DFT results

MnFe2Si (R-3m), +1.5% biaxial strain in the (11-20) plane
functional: MACE-MPA-0 (machine-learned potential)
cell volume per atom: 11.1 Å^3/atom
measured: unstrained MnFe2Si (Fm-3m): volume = 10.92 Å³/atom (diffraction)

tetragonal calcium titanium oxide (I4/mcm), -3% uniaxial strain along [110]
functional: rigid-ion Morse (force field)
cell volume per atom: 11.1 Å^3/atom
measured: unstrained CaTiO3 (I4/mcm): volume = 11.76 Å³/atom (298 K, diffraction)

cubic manganese(II) telluride (Fm$\bar{3}$m), +1% biaxial strain in the (111) plane
functional: DFT-PBEsol
remark: not the ground state
cell volume per atom: 22.1 Å^3/atom
measured: unstrained MnTe (P63/mmc): volume = 25.20 Å³/atom (diffraction)

trigonal Nb$_{2}$CN (P$\bar{3}$m1)
functional: PET-OMat-S (machine-learned potential)
cell volume per atom: 11.1 Å^3/atom

orthorhombic CoZrN$_{2}$Cl (F222), +3.6% biaxial strain in the (001) plane
functional: MACE-MPA-0 (machine-learned potential)
remark: doubtful
cell volume per atom: 15.2 Å^3/atom

trigonal intermetallic AuNiPdSn (P3m1), -1.2% biaxial strain in the (11-20) plane
functional: DFT-PBE
cell volume per atom: 18.7 Å^3/atom

tetragonal lanthanum silver oxysulfide (I$\bar{4}$m2)
functional: DFT-PBEsol
cell volume per atom: 19.8 Å^3/atom
measured: LaAgOS (P4/nmm): volume = 18.53 Å³/atom (diffraction)

NiCu4Al7 (Pmmm)
functional: DFT-PBE
cell volume per atom: 15.7 Å^3/atom